Computed values

compound & space group & case & method & result & experiment \\
\hline
CaNiH$_3$ & Pm$\bar{3}$m & - & PBEsol & lattice parameter a 3.479 Å; theoretical density 4.014 g/cm³; nearest-neighbor distance averaged over all atoms 1.884 Å & a = 3.552 Å (powder) \\
ordered CdS$_{0.25}$Se$_{0.25}$Te$_{0.5}$ & P3m1 & -2% [0001] uniaxial strain & PBEsol & ⟨ε$_⊥$⟩ 0.652 % & - \\
Sc$_2$SeTe$_2$ & - & ultrathin sheet, ε$_{yy}$ = +3%, other strain components zero, y in-plane and ⊥ shortest lattice vector & optB88-vdW & harmonic mean of the directional hole effective masses 0.197 m_0; E$_{strain}$ 6.280 meV/atom; uniaxial stress (tension positive) 2.300 N/m & - \\
SiIn & I$\bar{4}$m2 & - & PBE & density of states within about 0.2 eV of the Fermi energy 0.474 states/eV per atom; average Fermi velocity 10.31 10⁵ m/s & - \\